Computed values

[DFT (PBEsol)] Cs2CdSnCl6 (Fm-3m) (remark: without LO-TO splitting): highest phonon wavenumber at q = 0 (without LO–TO splitting) = 267 cm-1
[DD-RSH-CAM] zinc-blende BP (F-43m), ε_biax = -2.4% in the (111) plane: calculated Eg^dir = 3.993 eV; vs experimental value: BP (F-43m): smallest direct gap = 4.25 eV (film, photo- and electroreflectance)
[AM05] TaNbCo4Al6 (I4/mmm): formation energy per atom = -0.50 eV atom⁻¹
[PET-OMat-S+D3(BJ) (machine-learned potential)] CaMg2NP (P4/mmm): cell volume per atom = 16.2 Å^3/atom
[rSCAN] LaScS2 (R3m): formation energy per atom = -2.22 eV atom⁻¹
[N12] Zr2NiSi (P2_1/m): DOS within ~0.2 eV of EF = 1.001 states/eV per atom
[rigid-ion Morse (force field)] BaCu2O2 (I4_1/amd), +1.5% [100]/[001] shear strain (remark: doubtful: it relaxed to a cell whose proportions differ from the given one's by over 8%; without LO-TO splitting): highest phonon wavenumber at q = 0 (without LO–TO splitting) = 671 cm-1
[DFT (PBEsol)] Hf2PdIn (P4/mmm): Debye temperature (elastic) = 244.9 K